Formula & Space group & System & Method & Remark & Result & measured \\
\hline
orthorhombic La1 Mn2 P4 Ru2 Y1 & C222 & - & r²SCAN & - & lowest zone-centre optic mode frequency (negative when imaginary) 101.2 cm^-1 & - \\
orthorhombic Al1 Cs1 S1 Se1 & Ama2 & under uniaxial strain of -0.5% in the [001] direction & LDA & - & cell volume per atom 32.8 Å³ per atom & - \\
tetragonal Si1 Ta1 Ti1 & I4/mmm & - & r²SCAN+SOC & - & electronic DOS in a window of about ±0.2 eV centered on the Fermi energy 0.548 states/eV per atom & - \\
rhombohedral C1 Cu1 N1 Te1 & R3m & - & PBEsol+D3(BJ) & - & formation enthalpy 0.49 eV per atom & - \\
rhombohedral Al2 C2 Nb1 & R$\bar{3}$m & - & HSE06 & - & C$_{33}$ 333.4 GPa; C$_{44}$ 58.24 GPa; VRH Poisson's ratio 0.245; speed of sound (longitudinal, polycrystalline) 8.297 km/s; isotropic aggregate V$_{S}$ 4.823 km/s; Debye temperature Θ$_{D}$ from the average sound velocity 700.1 K & - \\
SrCaWMoO8 & I-4 & - & r²SCAN & doubtful & electron effective mass 3.09 m₀ & - \\
PdO2 & Pa-3 & - & HSE06 & - & computed electronic band gap 0.00 eV & - \\
orthorhombic C2 Si1 V1 & Pmn2$_{1}$ & - & MACE-MPA-0 (machine-learned potential) & - & formation enthalpy -0.01 eV per atom & - \\
hexagonal Ca1 Cu2 Pt3 & P6/mmm & cell parameters taken from BaPt$_{3}$Cu$_{2}$ & LAK & doubtful & electronic DOS in a window of about ±0.2 eV centered on the Fermi energy 0.521 states/eV per atom & - \\
trigonal Li$_{2}$SnF$_{6}$ (lithium hexafluorostannate) & P$\bar{3}$1m & - & TM & - & cell volume per atom 10.5 Å³ per atom & - \\
monoclinic Pb6 S1 Se5 & C2/m & (100) biaxial strain, ε$_{∥}$ = +1%, ε$_{⊥}$ = 0 & r²SCAN & - & computed electronic band gap 0.67 eV & - \\
rhombohedral Bi1 F6 Fr1 & R$\bar{3}$ & - & HSE06 & - & computed lowest direct band-gap energy E$_{dir}$ 5.681 eV; m$_{h}$* (harmonic average over directions) 2.187 m₀ & - \\
tetragonal Hf1 O1 Sc2 Ta1 & P4/mmm & - & GGA-PBEsol & - & C$_{33}$ 217.9 GPa; C$_{44}$ 96.35 GPa; VRH Poisson's ratio 0.264; speed of sound (longitudinal, polycrystalline) 5.074 km/s; isotropic aggregate V$_{S}$ 2.872 km/s; Debye temperature Θ$_{D}$ from the average sound velocity 371.9 K & - \\
rhombohedral As1 Sn2 Te1 & R$\bar{3}$m & - & WC & - & electronic DOS in a window of about ±0.2 eV centered on the Fermi energy 0.566 states/eV per atom & - \\
SrNi2As2 & I4/mmm & -1.5% biaxial strain in the (100) plane & HSE12s & - & computed electronic band gap 0.00 eV & unstrained SrNi2As2 (I4/mmm): band gap = 0 eV (a metal, no gap) \\
GeSb2S4 & R-3m & - & r²SCAN+rVV10 & doubtful & m$_{h}$* (harmonic average over directions) 0.627 m₀ & - \\
tetragonal Cr1 Fe2 Pd2 & I4/mmm & under 1.5 GPa & r²SCAN & doubtful & lowest zone-centre optic mode frequency (negative when imaginary) 95.77 cm^-1 & - \\
monoclinic O1 P2 Zr2 & C2/m & (100) biaxial strain, ε = -2% & HSE06 & - & computed electronic band gap 0.00 eV & - \\
hexagonal Rh3 Sr1 Zn2 & P6/mmm & - & PBEsol+SOC & doubtful: it includes the strain energy of another functional's geometry & formation enthalpy -0.29 eV per atom & - \\
tetragonal Ba1 N2 Ti1 & I$\bar{4}$2d & - & r²SCAN+D3(BJ) & - & formation enthalpy -1.51 eV per atom & - \\
tetragonal Ag2 Co1 Cu1 N2 Sr4 & I4/mmm & - & r²SCAN+rVV10 & - & cell volume per atom 21.2 Å³ per atom & - \\
tetragonal ordered Ta$_{0.5}$Nb$_{0.5}$Ni & P4/mmm & - & TPSS & - & formation enthalpy -0.15 eV per atom & - \\
YRh2Sn & I4/mmm & +4.5% shear strain between [110] and [001] & HISS & - & computed electronic band gap 0.00 eV & - \\
monoclinic Br2 Cl2 Cu2 K1 Tl1 & C2 & - & LDA & - & m$_{h}$* (harmonic average over directions) 2.209 m₀; maximum phonon frequency at Γ (simulation cell) 390.3 cm^-1; mixing energy relative to KTlCu$_{2}$Cl$_{4}$ and KTlCu$_{2}$Br$_{4}$ in the I222 structure 5.670 meV per atom & - \\
AlB5N6 & P3m1 & +2.25% biaxial strain in the (0001) plane & r²SCAN & - & out-of-plane strain ε$_{⊥}$ for the (0001) orientation -0.375 % & - \\
monoclinic Cr1 Fe1 Hf2 Mn2 & C2/m & - & r²SCAN & doubtful & mean bond length between the Hf site and its 16 nearest neighbours 2.996 Å & - \\
monoclinic ordered Ba$_{0.5}$Sr$_{0.5}$MoO$_{4}$ & Pm & - & PET-OMAD-S (machine-learned potential) & - & isotropic aggregate V$_{S}$ 1.811 km/s; Debye temperature Θ$_{D}$ from the average sound velocity 239.4 K & - \\
LaAlB2O6 & R-3 & - & GGA-PBEsol & - & C$_{13}$ 108.1 GPa; C$_{33}$ 174.4 GPa; C$_{44}$ 45.21 GPa; VRH Poisson's ratio 0.338; speed of sound (longitudinal, polycrystalline) 7.268 km/s; isotropic aggregate V$_{S}$ 3.598 km/s & - \\
triclinic ordered TiSnTe$_{0.5}$S$_{1.5}$Se$_{2}$ & P1 & - & GGA-PBEsol & - & isotropic aggregate V$_{S}$ 1.446 km/s; Debye temperature Θ$_{D}$ from the average sound velocity 157.3 K & - \\
tetragonal Au2 Y3 Zn1 & P4/mmm & - & r²SCAN+SOC & - & electronic DOS in a window of about ±0.4 eV centered on the Fermi energy 0.609 states/eV per atom & - \\
rhombohedral Mn1 Ni1 & R$\bar{3}$m & - & r²SCAN & - & net magnetic moment μ 2.07 Bohr magnetons per atom & - \\
4H-metallic silver & - & under uniaxial strain of +1.2% in the [11$\bar{2}$0] direction & MACE-MPA-0 (machine-learned potential) & without LO-TO splitting & ω$_{max}$(Γ) 146 cm^-1 & - \\